Within r2SCAN, TlCu3Mg2Y3 [#38] is found to have a V/N of 21.2 Å^3/atom. ZrCoF7 [#63] was studied in r2SCAN, where its V/N equals 13.9 Å^3/atom. When Fe3Tl2S4 (Ibam) is measured, the volume is 21.13 Å³/atom (diffraction). Within r2SCAN, Fe3Tl2S4 [#72] is found to have a V/N of 21.7 Å^3/atom. Hg3IBr5 [#9] was studied in r2SCAN+rVV10, where its V/N equals 32.6 Å^3/atom. Within r2SCAN, Sn2Au3Rb [#15] is found to have a V/N of 28.7 Å^3/atom. Within r2SCAN, CrSiP2N6 [#15] is found to have a V/N of 8.9 Å^3/atom. CaOHCl [#186] was studied in optB86b-vdW, where its V/N equals 15.7 Å^3/atom. Within r2SCAN, CoPS [P213] is found to have a V/N of 13.2 Å^3/atom. Within r2SCAN+rVV10, Ga2BaTe4 [#82] is found to have a V/N of 36.1 Å^3/atom. In experiments on AuPS4 (P-1), the volume is 26.50 Å³/atom (diffraction). AuPS4 [#15] was studied in r2SCAN, where its V/N equals 28.4 Å^3/atom. CaTlBr3 [#62] was studied in r2SCAN+rVV10, where its V/N equals 32.6 Å^3/atom. Within r2SCAN, Ga2ZnPt4Ge [#1] is found to have a V/N of 14.9 Å^3/atom.